DFT results

[PBE] tetragonal Sr2HfTiO6 [P4/mmm, #123] (remark: doubtful: it includes the strain energy of another functional's geometry): heat of formation = -3.17 eV per atom
[LDA] monoclinic In3Se2S [Cm, #8], (100)-plane biaxial strain: +1%: computed band gap Eg = 0.31 eV
[PBEsol] cubic Li3Ag [Fm-3m, #225]: lowest ω_opt(Γ) (< 0 if imaginary) = 172.8 1/cm
[PBEsol] orthorhombic Ta3NbO10 [Pmm2, #25] (remark: doubtful: it includes the strain energy of another functional's geometry): heat of formation = -2.90 eV per atom
[rSCAN] NaCl-type tin selenide: cell volume per atom = 27.1 A^3/atom; vs measured: volume = 27.27 Å³/atom (diffraction)
[PBEsol] rhombohedral SrSc2ZrO6 [R32, #155]: hole conductivity effective mass (directional harmonic mean) = 0.836 mₑ
[PBE] monoclinic In3GaAlSb5 [Cm, #8], uniaxial strain ε = +1% along [100]: strain-induced change in total energy = 0.701 meV per atom, σ_uniaxial (tensile > 0) = 0.678 GPa
[r2SCAN] MgSr2TeO6 [P4/mmm], P4/mmm order with 33% unlike pairs: crystallographic density Dx = 5.429 g cm⁻³, average nearest-neighbour interatomic distance = 2.056 angstrom
[PBEsol] monoclinic SnSi2O6 [C2/c, #15], (100)-plane biaxial strain: +1% (remark: without LO-TO splitting): highest-frequency Γ mode without LO–TO splitting = 1078 1/cm
[PET-OMat-S (machine-learned potential)] orthorhombic In2Au2SbAs2P [Pmm2, #25]: Voigt–Reuss–Hill shear modulus = 5.84 GPa, Young's modulus (Voigt–Reuss–Hill average) = 16.85 GPa
[LDA] orthorhombic W2MoReS8 [Imm2, #44] (remark: doubtful: it includes the strain energy of another functional's geometry): heat of formation = -0.90 eV per atom
[WC] trigonal GaAlAs2 [P3m1, #156], (0001) biaxial strain, ε∥ = +4.5%, ε⊥ = 0: computed band gap Eg = 0.17 eV